Calculated properties

SrCaRh4Sn4 in Cmmm, No. 65, [001] axis strained uniaxially by +3% / hybrid DFT (HSE06) / theoretical band-gap energy 0.00 eV
ZrIr2Li in P4/mmm, No. 123 / MACE-MPA-0 (machine-learned potential) / formation energy from the elements -0.55 eV/atom
Ti6AlSiC4 in P-6m2, No. 187 / DFT (r2SCAN) / ρ(300 K) 27.0 uOhm cm
NbTiN2 in Pmc2_1, No. 26 / MS1 / density of states within about 0.2 eV of the Fermi energy 0.586 states/eV per atom
Ga6NP2As3 in P3m1, No. 156 / DFT (PBEsol) / volume per atom 19.9 Å³ per atom
CuIn2SnBi in P3m1, No. 156, same cell size and shape as AuIn2SnBi / DFT (r2SCAN) / density of states within about 0.2 eV of the Fermi energy 0.479 states/eV per atom
SrMgS2O8 in R-3, -1.5% biaxial strain in the (0001) plane / DFT (PBEsol) (remark: without LO-TO splitting) / highest-frequency Γ mode without LO–TO splitting 1155 cm^-1
MgZrPd2 in P4/mmm, No. 123 / DFT (PBEsol) (remark: doubtful) / phonon-limited basal-plane resistivity at 300 K 27.39 uOhm cm / phonon-limited resistivity along the c axis at 300 K 20.49 uOhm cm / electron-phonon coupling strength λ 0.715 / conduction-electron mean free path at 300 K 4.813 nm
HfTaW2C4 in Cmmm, No. 65, same cell size and shape as HfTaNb2C4 / DFT (r2SCAN) / average nearest-neighbor distance 2.241 Å / average distance from the W site to its 6 nearest neighbors 2.256 Å
LaBiO2Se in P21/m / DFT (LDA) / theoretical band-gap energy 2.15 eV
Zr2N2Te in P6_3/mmc, No. 194, +2% equibiaxial strain in (0001), other strain components zero / MS-PBEl / density of states within about 0.2 eV of the Fermi energy 0.100 states/eV per atom / energy relative to the unstrained structure 12.34 meV/atom / ⟨σ∥⟩ (tension positive) 5.992 GPa
CdTl4Sb4Te in R3m, No. 160 / HSE12s / volume per atom 36.7 Å³ per atom
Li3TaSe3S in Cm, No. 8 / DFT (r2SCAN) / min. optical phonon freq. at Γ (imag. as negative) 62.82 cm^-1
Li3Tl in Fm-3m, No. 225, at 1.5 GPa / DFT (PBEsol) / volume per atom 17.0 Å³ per atom [experimental value: Li3Tl (Fm-3m) at ambient pressure: volume = 18.55 Å³/atom (diffraction)]
Cd3ZnSeTe3 in R3m, No. 160, -2.25% (10-10) biaxial strain / Stillinger-Weber (force field) (remark: without LO-TO splitting) / highest-frequency Γ mode without LO–TO splitting 292 cm^-1
RbPbSbBr4Cl2 in C2 / revTPSS (remark: doubtful: it includes the strain energy of another functional's geometry) / formation energy from the elements -1.14 eV/atom
ScAlWO6 in P-31c / DFT (r2SCAN) (remark: doubtful: two programs disagree under PBEsol) / εs 36.7
Co4Al4SiGe3 in I4mm, No. 107 / DFT (r2SCAN) / volume per atom 13.9 Å³ per atom
K4H4TeSSe2 in Cm / DFT (PBEsol) / εs 7.0
Ta2AsPO10 in P-4m2, No. 115 / WC (remark: doubtful: it includes the strain energy of another functional's geometry) / formation energy from the elements -2.27 eV/atom
Cu2CdIn2Se3S2 in Cm, No. 8 / DFT (r2SCAN) / theoretical lowest direct bandgap 0.207 eV
Ga2InNSb2 in Cm, No. 8 / DFT (PBEsol) / volume per atom 23.2 Å³ per atom
MgCaO2 in R-3m / DFT (PBEsol) / min. optical phonon freq. at Γ (imag. as negative) 208.0 cm^-1 / average ε∞ 3.684 / zero-frequency electronic refractive index (directional average) 1.919 / Δn (ne − no) -0.005
LiHf4InC2 in P-6m2, No. 187 / DFT (r2SCAN) / phonon-limited basal-plane resistivity at 300 K 20.30 uOhm cm / phonon-limited resistivity along the c axis at 300 K 116.2 uOhm cm / electron-phonon coupling strength λ 0.302 / conduction-electron mean free path at 300 K 7.071 nm